GGA-PBEsol predicts that ScZrZn2 [Fm-3m] has a DOS near E_F (about ±0.2 eV) of 0.926 states/eV per atom, an average Fermi velocity of 2.550 10⁵ m/s, a shear modulus (VRH average) of 45.91 GPa, a VRH Young's modulus of 119.4 GPa, a c11 of 128.2 GPa and a c12 of 85.40 GPa.

GGA-PBEsol gives PdGa7 [Fm-3m] (remark: without LO-TO splitting) a highest-frequency Γ mode without LO–TO splitting of 186 cm^-1.

MS-PBEl predicts that alpha-Cs3Sb2Cl9 [P-3m1] has an average volume per atom of 37.8 Å3/atom. Experiment gives Cs3Sb2Cl9 (P321) a volume of 33.68 Å³/atom (diffraction).

GGA-PBEsol gives Cu6ZnAl [P-6m2] a c33 of 276.9 GPa, a c44 of 53.32 GPa, a Poisson's ratio (Voigt–Reuss–Hill average) of 0.333, an aggregate compressional wave velocity V_P of 5.271 km/s, a polycrystalline transverse sound velocity of 2.641 km/s and a Θ_D (elastic) of 386.7 K.

DFT-LDA gives Zr3AgZn2 [P4/mmm] (+1.6% biaxial strain in the (001) plane) a DOS near E_F (about ±0.2 eV) of 0.764 states/eV per atom.

HSE gives LaRh2Si2N [I4/mmm] (+3% biaxial strain parallel to (100)) (remark: without LO-TO splitting) a highest-frequency Γ mode without LO–TO splitting of 879 cm^-1.

HISS+SOC gives NaLiSn2Cl6 [R3] a c33 of 12.25 GPa, a c44 of 4.39 GPa, a Poisson's ratio (Voigt–Reuss–Hill average) of 0.294, an aggregate compressional wave velocity V_P of 2.364 km/s, a polycrystalline transverse sound velocity of 1.277 km/s and a Θ_D (elastic) of 138.6 K.

r2SCAN+rVV10 gives FeC2N2S2 [C2/m] (-0.75% uniaxial deformation along [100]) (remark: not the ground state) a cell parameter a of 10.47 Å, a b-axis lattice constant of 3.695 Å, a c-axis length of 6.126 Å, a density of 2.490 g/cm^3, a ⟨d_NN⟩ of 1.420 Å and a minimum first-shell distance around S of 1.640 Å. Measurements on FeC2N2S2 (C2/m) find a = 10.63, b = 3.742, c = 6.168 Å (10 K, neutron powder diffraction, on the paper's own axes).

r2SCAN+SOC predicts that SrPtSn [P4/nmm] has a DOS near E_F (about ±0.2 eV) of 0.610 states/eV per atom.

GGA-PBEsol predicts that Cu3Au-type Pd3Sn (-1.5% biaxial strain parallel to (111)) has a lowest Γ-point phonon frequency excluding acoustic modes (imaginary reported as negative) of 114.1 cm^-1.

TASK predicts that KLiTa2O6 [Pmm2] has a calculated lowest direct bandgap of 3.354 eV.

CHGNet 0.3.0 (machine-learned potential) gives tetragonal YC2 (+1% uniaxial deformation along [110]) (remark: without LO-TO splitting) a highest-frequency Γ mode without LO–TO splitting of 1642 cm^-1.